How well do first-principles methods describe Gd3Ni2 (C2/m)?

### Volume
| source | value | notes |
|---|---|---|
| r²SCAN | 23.05 Å³/atom | calculated |
| GGA-PBE | 23.22 Å³/atom | calculated |
| lab | 23.18 Å³/atom | 293 K, diffraction |

### Net moment
| source | value | notes |
|---|---|---|
| GGA-PBE | 1.528 μB/atom | calculated |
| r²SCAN | 4.61 μB/atom | calculated |
| lab | 4.2 μB/atom | at 5 K, by magnetisation, on a polycrystal |